Computed values

Measurements on Ce2O3 (P-3m1) find a band gap of 2.4 eV (optical measurement). We ran SCAN on Ce$_{2}$O$_{3}$ (space group P$\bar{3}$m1, trigonal) and found that its calculated least direct gap is 0.40 eV.
In the lab, GeI2 (P-3m1) shows a band gap of 2.59 eV (optical measurement). We ran r2SCAN on CdI2-type GeI2 (space group P-3m1) and found that its calculated least direct gap is 2.40 eV.
We ran DD-RSH-CAM with spin-orbit coupling on orthorhombic SiSe$_{2}$ (space group Ibam, orthorhombic) (geometry optimized at the r²SCAN+rVV10 level) and found that its calculated least direct gap is 3.52 eV.
When MnP4 (monoclinic 8-layer (8L), C2/c) is measured, the band gap is 0.28 eV (single crystal, thermal gap, twice the resistivity activation energy, resistivity vs temperature). When 2-MnP$_{4}$ (space group P$\bar{1}$, triclinic) (based on the r2SCAN crystal structure) is calculated with PBE0, the calculated least direct gap is 2.39 eV.
In experiments on TlPbI3 (Cmcm), the band gap is 2.3 eV. We ran LC-ωPBE on TlPbI$_{3}$ (space group Cmcm, orthorhombic) (geometry optimized at the r²SCAN+rVV10 level) and found that its calculated least direct gap is 7.11 eV.
When pyrochlore Y$_{2}$Ti$_{2}$O$_{7}$ (based on the r2SCAN crystal structure) is calculated with B3LYP, the calculated least direct gap is 4.75 eV.
We ran B3LYP on Ag$_{7}$PbP$_{3}$S$_{12}$ (space group P2$_{1}$/c, monoclinic) (based on the r2SCAN crystal structure) (remark: it relaxed far from the starting structure) and found that its calculated least direct gap is 3.04 eV.
Measurements on SrHfO3 (Pnma) find a band gap of 6.1 eV (film, spectroscopic ellipsometry). We ran PBEsol-1/2 on SrHfO3 (space group Pnma) (on the r2SCAN structure) and found that its calculated least direct gap is 6.52 eV.
We ran LDA on BaZnOS (space group Cmcm, orthorhombic) and found that its calculated least direct gap is 2.46 eV.
Measurements on Na2ZnGe2S6 (Cc) find a band gap of 3.25 eV. We ran PBE0 on Na$_{2}$ZnGe$_{2}$S$_{6}$ (space group Cc, monoclinic) and found that its calculated least direct gap is 4.21 eV.
When CrC$_{6}$O$_{6}$ (space group Pnma, orthorhombic) is calculated with RPBE (remark: it relaxed far from the starting structure), the calculated least direct gap is 3.75 eV.
When NZP-type RbTi$_{2}$(PO$_{4}$)$_{3}$ is calculated with AM05, the calculated least direct gap is 2.79 eV.
Experiment gives GaTe (C2/m) a band gap of 1.66 eV (monoclinic layered, photoluminescence). When α-GaTe is calculated with B3LYP (remark: it relaxed far from the starting structure), the calculated least direct gap is 2.42 eV.
In experiments on InSb2S4Cl (C2/m), the band gap is 1.8 eV (UV-vis diffuse reflectance). We ran LDA on InSb$_{2}$S$_{4}$Cl (space group C2/m, monoclinic) and found that its calculated least direct gap is 1.41 eV.
When MgAl2O4 spinel (space group Fd-3m) is calculated with r2SCANh, the calculated least direct gap is 7.18 eV.
In the lab, Y2S3 (P21/m) shows a band gap of 2.58 eV (monoclinic). We ran B3LYP on δ-Y$_{2}$S$_{3}$ and found that its calculated least direct gap is 2.94 eV.
We ran DD-r2SCANH with spin-orbit coupling on rhombohedral CsGeBr$_{3}$ (space group R3m, rhombohedral) (geometry optimized at the r²SCAN+rVV10 level) and found that its calculated least direct gap is 2.00 eV.
We ran r2SCAN0 on Li2ZnGe (space group F-43m) (on the r2SCAN structure) and found that its calculated least direct gap is 2.11 eV.
When Na2Ga2GeS6 (Fdd2) is measured, the band gap is 3.1 eV (orthorhombic). When Na$_{2}$Ga$_{2}$GeS$_{6}$ (space group Fdd2, orthorhombic) (based on the r2SCAN crystal structure) is calculated with CAM-B3LYP, the calculated least direct gap is 6.58 eV.
We ran r2SCAN0 on argyrodite-type Ag$_{7}$AsS$_{6}$ (based on the r2SCAN crystal structure) and found that its calculated least direct gap is 2.35 eV.
We ran rev-vdW-DF2 on TlBiTe$_{2}$ (space group R$\bar{3}$m, rhombohedral) and found that its calculated least direct gap is 0.36 eV.
Experiment gives Tl3TaS4 (I-43m) a band gap of 2.7 eV (optical absorption edge). When Tl$_{3}$TaS$_{4}$ (space group I$\bar{4}$3m, cubic) (geometry optimized at the r²SCAN+rVV10 level) is calculated with PBE0, the calculated least direct gap is 3.94 eV.
When NaBaP$_{3}$O$_{9}$ (space group P2$_{1}$2$_{1}$2$_{1}$, orthorhombic) is calculated with r2SCAN+D4, the calculated least direct gap is 6.39 eV.
When CsBiGeS$_{4}$ (space group P2$_{1}$/c, monoclinic) (geometry optimized at the r²SCAN+rVV10 level) is calculated with HSE06, the calculated least direct gap is 2.76 eV.
Experiment gives K3SmAs2S8 (C2/c) a band gap of 2.2 eV (UV/vis/NIR spectroscopy). When K3SmAs2S8 (space group C2/c) (after r2SCAN+rVV10 structural relaxation) is calculated with G₀W₀@PBE (remark: 4f levels left out), the calculated least direct gap is 3.43 eV.
When orthorhombic InVO$_{4}$ (based on the r2SCAN crystal structure) is calculated with DD-RSH-CAM with spin-orbit coupling, the calculated least direct gap is 6.37 eV.
As measured, CsYCdSe3 (Cmcm) has an optical gap of 2.54 eV (for light along the 11.1 Å axis, at an unstated temperature, by optical absorption, on a single crystal). We ran G₀W₀@r2SCAN on CsYCdSe$_{3}$ (space group Cmcm, orthorhombic) (geometry optimized at the r²SCAN+rVV10 level) and found that its calculated least direct gap is 3.74 eV.
When CrS (space group C2/c, monoclinic) is calculated with r2SCAN0, the calculated least direct gap is 3.28 eV.
When BaCuSF (P4/nmm) is measured, the band gap is 3.2 eV (298 K, bulk sample, undoped). We ran SCAN on BaCuSF (space group P4/nmm, tetragonal) and found that its calculated least direct gap is 1.84 eV.
Experimentally, Rb3Ta2AsS11 (Cc) has an optical gap of 2.21 eV (powder, electronic absorption spectroscopy). When Rb$_{3}$Ta$_{2}$AsS$_{11}$ (space group Cc, monoclinic) (geometry optimized at the r²SCAN+rVV10 level) is calculated with HISS, the calculated least direct gap is 3.27 eV.
In experiments on TlHgCl3 (Pnma), the band gap is 2.74 eV (single crystal, 292 K, optical absorption edge). We ran G₀W₀@r2SCAN on TlHgCl3 (space group Pnma) (on the r2SCAN+rVV10 structure) and found that its calculated least direct gap is 4.34 eV.
In experiments on CoCl2 (R-3m), the optical gap is 3.35 eV (single crystal, charge-transfer absorption edge). We ran r2SCAN0 on CdCl2-type CoCl$_{2}$ (space group R$\bar{3}$m, rhombohedral) (at the r2SCAN+U+rVV10 geometry) and found that its calculated least direct gap is 5.78 eV.